Computed values

crystal; space group; case; measured; functional; remark; result
monoclinic Mg3Co2Ga7; C2/c; geometry optimized at the r²SCAN level, axis convention a < c < b; -; r2SCAN + Boltzmann transport with a constant mean free path; not checked against measurements; "Δρ⊥/ρ0 (orbital, averaged over three axes, Bλ = 100 T·nm) 5.2 %; Δρ⊥/ρ0 (orbital, averaged over three axes, Bλ = 1000 T·nm) 110 %; longitudinal orbital magnetoresistance Δρ/ρ at Bℓ = 100 T nm, averaged over three axes 2.8 %; longitudinal orbital magnetoresistance Δρ/ρ at Bℓ = 1000 T nm, averaged over three axes 43 %"
vacuum-separated Hf0.5Zr0.5O2 (110) slab containing 6 cation planes and constructed from the tetragonal structure (space group P42/nmc); -; indexed with a = 3.6 Å, b = 3.6 Å, c = 5.2 Å, alternating Hf/Zr planes, -3% in-plane biaxial strain, unpassivated; -; LDA on r2SCAN+rVV10 geometries; "not checked against measurements; it may have no barrier to the lower form; only metastable"; "surface energy per unit area (mean of both faces, relative to the equally strained crystal) 2.03 J/m²; energy relative to the unstrained bulk monoclinic (P21/c) phase 629.8 meV per cation; absolute value of the vacuum-level discontinuity across the film 0.00 eV"
neutral Na atom interacting with a neutral Te atom in vacuum; -; lowest-lying state found, central collision (b = 0), energy in the centre-of-mass frame; -; scalar-relativistic MP2; not checked against measurements; "closest-approach distance at 1 eV 2.005 Å; closest-approach distance at 3 eV 1.852 Å; closest-approach distance at 10 eV 1.577 Å; closest-approach distance at 30 eV 1.282 Å; closest-approach distance at 100 eV 0.996 Å; closest-approach distance at 300 eV 0.761 Å"
amorphous In-Ga oxide (In:Ga = 1:2); -; "O atom (neighbours Ga at 1.80 Å (which has 4 O), Ga at 1.97 Å (5 O), In at 2.16 Å (6 O), In at 2.30 Å (5 O); 2.64 Å from the defect) at interstitial H (charge -1; as H on metal; nearest metals In at 1.9 Å, In at 1.9 Å, Ga at 2.7 Å, Ga at 2.8 Å and Ga at 3.3 Å)"; -; LAK on r2SCAN geometries; "such values missed their lab check; a learned potential made the glass; usually not the lowest form at this charge; the sign means little, as η is near 1"; "electric quadrupole coupling constant C_Q of the O-17 nucleus 2.68 MHz; EFG asymmetry parameter η 0.92"
thermal ALD of Rh on Rh(111) from Rh(CH2CHCH2)3, then N2H4; -; doses: 10 Pa for 2 s then 100 Pa for 10 s, with 5 s purges; -; a mean-field microkinetic model on rev-vdW-DF2 (worse than guessing on published processes); "this model missed its lab check; the model has no sink for the precursor's carbon, so any that stays limits growth; no sign that the precursor is stable; the precursor may go on decomposing, so the real window may end far lower; the film may be impure"; upper bound of the ALD temperature window, 50–400 °C scan 400 °C
hydroxylated α-Al2O3(0001), with 15.3 bridging OH per nm²; -; reaction O-H* + CoCp2 → O-Co(C5H5)* + CpH (first ligand exchange), 1.37 nm² cell; -; r2SCAN+rVV10; not checked against measurements; "binding energy before reaction (negative if bound) -0.77 eV; reaction energy from separated reactants to adsorbed products, before desorption 1.10 eV"
the reaction HCO* → CO* + H* on Si/Ti-terminated C54-TiSi2(131) (axes a < b < c); -; -; -; r2SCAN+rVV10//rev-vdW-DF2; not checked against measurements; reaction energy relative to isolated adsorbed species, without coadsorbate interactions 0.34 eV
Ta(CH3)3(NH2)Cl2 adsorbed on N-terminated ε-TaN(10-11); -; -; -; rev-vdW-DF2; "a bond is so stretched that an adsorbate may be little more than its pieces; a pose with a barely broken bond is lower; some starts fell apart, so it may be short-lived"; "shortest N–Ta bond length between adsorbate and surface 2.17 Å; longest tantalum-carbon bond length in the adsorbate 2.55 Å; C–H bond length in the adsorbate 1.16 Å; Ta–H bond length in the adsorbate 2.25 Å; longest tantalum-chlorine bond length in the adsorbate 2.65 Å; Ta–N bond length in the adsorbate 2.14 Å"
ligand-exchange equilibrium [TiO(H2O)5]²⁺ + C5H8O2 ⇌ [Ti(C5H7O2)(OH)(H2O)3]²⁺ + 2 H2O in water; -; ligand, in any protonation state: acetylacetonate; -; DLPNO-CCSD(T)/CBS//B3LYP-D4 plus ωB97M-V/SMD solvation with no outer waters; not checked against measurements, and ωB97M-V/SMD's mean absolute error on binding constants is 8.1 log units; log10 equilibrium constant (25 °C) -5.8
gaseous GaS; -; name: gallium monosulfide; -; binary-encounter-Bethe (BEB) theory on Hartree-Fock orbitals with an ωB97M-V threshold; not checked against measurements; "total electron ionization (EI) cross-section maximum 7.55 Å²; electron impact energy at maximum σ_ion 57 eV"
β-Si3N4(0001) with 6.0 OH/nm² and 6.0 NH/nm²; -; MoF6 adsorbed, simulation cell cross-section 1.50 nm²; -; r2SCAN+rVV10; "includes a surface proton's move; the slab has a lower form"; "Δμ per cell on adsorption (positive for positive end outward) 0.08 e Å; shift in the adsorption energy due to zero-point vibrations 0.06 eV; ΔS_ads (harmonic, 250 °C, 1 bar) -172 J/(mol K)"
BCl adsorbed on Mo(111); -; -; -; r2SCAN+rVV10//rev-vdW-DF2; "the same calculation in rev-vdW-DF2 missed its lab check; some starts fell apart, so it may be short-lived"; formation energy referenced to gas-phase BH3, HCl and H2 -2.73 eV
gas-phase insertion TiCpCl3 + SiCl2 → Ti(SiCl3)CpCl2; -; -; -; transition-state theory with Eckart tunneling on ωB97M-V//ωB97X-D3(BJ); "this method missed its lab check on rates; overstated, as the saddle lies below the reactants; may be far slower at low pressure"; "common logarithm of the limiting high-pressure reaction probability per collision at 100 °C -5.2; common logarithm of the limiting high-pressure reaction probability per collision at 200 °C -5.6; common logarithm of the limiting high-pressure reaction probability per collision at 300 °C -5.8; common logarithm of the limiting high-pressure reaction probability per collision at 400 °C -5.9"
gaseous RuCl3; -; name: ruthenium trichloride; -; ωB97X-D3(BJ); -; "minimum Ru–Cl distance between central atom and ligand 2.157 Å; longest Ru(center)–Cl(ligand) distance 2.199 Å; smallest ∠(Cl–Ru–Cl) 105 degrees; max. bond angle Cl-Ru-Cl 151 degrees"
neighbouring C_B + V_N pair in unsupported monolayer h-BN; -; -; -; rev-vdW-DF2; not checked against measurements; complex binding energy (> 0 is attractive) for neutral pair from neutral constituents 2.08 eV
In-Ga-Zn oxide (amorphous, 3:2:1 metal atomic ratio); -; "In atom (neighbours O at 2.04, 2.07, 2.14 and 2.14 Å; H at 2.43 Å; nearest metal Ga at 3.25 Å; 2.43 Å from the defect) at interstitial H (charge 0; as H on metal; nearest metals Ga at 1.9 Å, In at 2.4 Å, In at 2.5 Å, In at 2.6 Å and Ga at 2.9 Å)"; -; r2SCAN; "a learned potential made the glass; this method's Ga and In couplings were 30 to 70% too small in two measured radicals; the isotropic part lacks core polarization; this form is never the stable one in HSE06"; "isotropic hyperfine parameter a for In-115 -131 MHz; smallest-magnitude eigenvalue of the In-115 hyperfine matrix -130 MHz; second-strongest principal hyperfine coupling to the indium-115 nucleus -131 MHz; ¹¹⁵In HFCC (largest-magnitude principal component) -132 MHz"
the reaction MoO2(NH)Br* → MoO2(NH)* + Br* on Mo/N-terminated β-Mo2N(001); -; -; -; harmonic transition-state theory on optB88-vdW//rev-vdW-DF2; "the same calculation in rev-vdW-DF2 missed its lab check on barriers; the program warned about an electronic state"; "log10(k1/s⁻¹), forward step, T = 200 °C 12.1; log10(k1/s⁻¹), forward step, T = 300 °C 12.2; log10(k1/s⁻¹), forward step, T = 400 °C 12.3; log10 kb (s⁻¹ per site, unit coverages) at 300 °C 10.7"
*CH3NCH2 + *O → *CH3NCH + *OH on Cu(111); -; -; -; optB88-vdW//rev-vdW-DF2; not checked against measurements; reaction energy relative to isolated adsorbed species, without coadsorbate interactions -0.12 eV
bare W(110) vs. methylated a-SiO2 as a SiOCH model (2.8 nm⁻² Si-CH3, 1.4 nm⁻² OH); -; "initial uptake of pentakis(dimethylamido)tantalum after the inhibitor (dimethylamino)trimethylsilane (100 Pa; a full layer wherever it stays), under 10 Pa of precursor"; -; transition-state theory on rev-vdW-DF2//r2SCAN+rVV10 (no better than guessing on published processes); "this method missed its lab check on sticking probabilities; first steps on ideal surfaces, not a film's selectivity; one patch of a glass that a learned potential made; the slab may have a lower form; this approach missed its lab check on selectivity; uptake on W(110) is rough"; "log10 of the uptake selectivity for W(110) over SiOCH (ratio of rates) at 150 °C -29.5; log10 of the uptake selectivity for W(110) over SiOCH (ratio of rates) at 250 °C -24.7; log10 of the uptake selectivity for W(110) over SiOCH (ratio of rates) at 350 °C -21.4"
neutral Al atom interacting with a neutral Nb atom in vacuum; -; zero of energy at infinitely separated atoms, lowest electronic state obtained; -; scalar-relativistic CCSD(T); not checked against measurements; "pair potential V(r) at r = 1.4 Å 18.83 eV; pair potential V(r) at r = 1.6 Å 7.569 eV; pair potential V(r) at r = 2 Å 0.208 eV; pair potential V(r) at r = 2.2 Å -1.308 eV; pair potential V(r) at r = 2.4 Å -1.901 eV"
hexagonal Ir6Sn5B2; P-62m; -; a = 6.59, c = 5.592 Å; r2SCAN; -; "lattice constant a 6.647 Å; unit-cell edge length c 5.611 Å"
bare (110) face of NiAl; -; "Cr atom (in C5CrO5; bonded to 5 C and O) of reacted Cr(CO)6 (split into C5CrO5 (on Al and Ni) and CO (on Ni)), θ = 1.08 nm⁻²"; -; r2SCAN ΔSCF on r2SCAN+rVV10 geometries; "not checked against measurements; other products may be lower; less sure for a transition metal in a compound"; "XPS chemical shift of Cr 2p3/2 vs. Cr bonded to 6 C in Cr(CO)6(g) (adsorbate-free surface work function added) -2.70 eV; initial-state Cr 2p3/2 binding energy shift (vs. Cr bound to 6 C in gaseous Cr(CO)6, work function of the adsorbate-free surface added) -0.25 eV; relaxation contribution to the Cr 2p3/2 chemical shift relative to Cr bonded to 6 C in the free Cr(CO)6 molecule, after addition of the adsorbate-free substrate's work function -2.45 eV"
solid C4H9F3Si (SMILES C[Si](C)(C)C(F)(F)F); -; molecular crystal in the P21/m structure, primitive cell of 2 formula units; -; r2SCAN+rVV10//rev-vdW-DF2; the same calculation in rev-vdW-DF2 missed its lab check on differences between like compounds; "sublimation energy at 0 K without ZPE 58.0 kJ/mol; enthalpy change on sublimation at 298 K 52.9 kJ/mol"
ion-pair production in the gas phase (e + CO(OH)2 → H⁺ + HOCO2⁻ + e); -; parent molecule: carbonic acid; -; r2SCAN-D4//ωB97X-D3(BJ); not checked against measurements; 0 K thermochemical limit for the reaction 14.59 eV